Simulation summary

Within LDA, an ultrathin sheet of Sn2PtS2Se4 (No. 8) (2L) (remark: doubtful) is found to have an EA of 5.24 eV.
Within PET-OMat-S+D3(BJ) (machine-learned potential), a neutral Si-site vacancy in beta-silicon nitride (supercell size: 28 atoms, chemical potential limit: N-rich) is found to have a ΔE_f of 8.65 eV.
Within LDA, a neutral W-site vacancy in NbWSe4 (No. 187) (24-atom simulation cell) (remark: doubtful) is found to have an average DOS within approximately ±0.4 eV of the Fermi level of 0.761 states/eV per atom.
A (001)-oriented surface of clausthalite (lead selenide) (12.2 Å thick film) was studied in SevenNet-0 (machine-learned potential), where its surface energy per unit area equals 0.13 J/m^2.
Within LDA, the (110) surface of CoAgAl2 (P4/mmm) (8.1 Å film) is found to have a work function φ of 4.74 eV.
Within PBEsol, Mg substituting for Al (site 5 of 6) in Al6PAs5 (No. 6) (sublattice concentration 1/12) is found to have a theoretical largest spacing between adjacent energy levels near the Fermi level of 1.188 eV and a theoretical HOMO-LUMO gap of 0.000 eV.
Within HSE06@PBE, a vacancy-ordered double perovskite cesium hexachlorostannate(111) slab (6.0 Å thick film) is found to have a theoretical E_g of 4.35 eV. Experimentally, bulk Cs2SnCl6 (vacancy-ordered double perovskite, Fm-3m) has a band gap of 3.9 eV.
Within LDA, a neutral N-site vacancy (next to 4 In and 2 Y) in YIn3N4 (No. 221) (relative to the pure elements, supercell of 32 atoms) is found to have a ΔE_f of 1.56 eV.
Within PBEsol+D3(BJ), rhombohedral LaOF (R-3m) is found to have a volume of 15.4 Å3/atom. In the lab, it shows a volume of 15.96 Å³/atom (diffraction).
Within PBE, the (001) surface of Zr2TaC3 (I4/mmm) (13.8 Å film) (remark: doubtful: it includes the strain energy of another functional's geometry) is found to have a surface energy per unit area of 1.48 J/m^2.
an In2AlP2As(010) slab (No. 8) (4.1 Å thick film) was studied in SCAN, where its EA equals 3.57 eV.
BiSb3Te6 (No. 6) was studied in r2SCAN (remark: doubtful: it includes the strain energy of another functional's geometry), where its enthalpy of mixing ΔH_mix from the R-3m end members Bi2Te3 and Sb2Te3 equals 1.619 meV atom⁻¹.
Within PBE+D3(BJ), VSnS2Se2 (No. 12) is found to have a net magnetic moment μ of 0.13 μ_B/atom.
Within RPBE, N substituting for O (site 5 of 6) in SnSiO4 (P2) (4.17% N) is found to have a net spin magnetization integrated over the cell of 1 Bohr magnetons and a largest single-site spin moment (m_max) of 0.512 Bohr magnetons.
rhombohedral aluminum carbide was studied in LDA, where its theoretical largest spacing between adjacent energy levels near the Fermi level equals 1.422 eV and its theoretical HOMO-LUMO gap equals 1.422 eV. Measurements on it find a band gap of 2.0 eV (approximate value).
an InAlGaAs3(110) slab (No. 20) (11.0 Å thick film) was studied in r2SCAN, where its ionization energy equals 4.68 eV.
A sheet of PbBr2 (P63mc) (2 layers) was studied in rev-vdW-DF2, where its mean NN distance equals 3.057 angstrom, its vertical distance between the top and bottom atoms equals 9.768 angstrom and its average interlayer spacing equals 6.361 angstrom.
NbWS2Se2 (No. 25) was studied in optB88-vdW (remark: doubtful), where its average DOS within approximately ±0.4 eV of the Fermi level equals 0.444 states/eV per atom.
Within PBE, Au substituting for Ge in rhombohedral germanium telluride (-1.5% biaxial strain in the (0001) plane, 1/16 doping) (remark: doubtful: it relaxed to a cell whose proportions differ from the given one's by over 8%) is found to have a theoretical HOMO-LUMO gap of 0.000 eV.
a TiPtNiAl3(010) slab (No. 38) (3.9 Å thick film) was studied in PBEsol, where its work function φ equals 4.29 eV.
LiCuBr2 (Pmn21) was studied in PBEsol (remark: doubtful), where its cell parameter along the b axis equals 6.932 angstrom.
Within PBE, O substituting for N in WMoN2 (P63/mmc) (1 in 16) (remark: doubtful: it includes the strain energy of another functional's geometry) is found to have an energy of substitution of 0.13 eV.
Within PBE, a V2Al5(100) slab (No. 127) (4.5 Å thick film) is found to have a work function φ of 3.83 eV.
Within PBE, nickel orthotellurate (Ni3TeO6) (No. 146) is found to have a largest single-site spin moment (m_max) of 1.577 Bohr magnetons. Experimentally, it has an ordered moment of 1.93 μB (for Ni, taken as equal on the three Ni sites, at 1.5 K, by neutron diffraction, on a powder).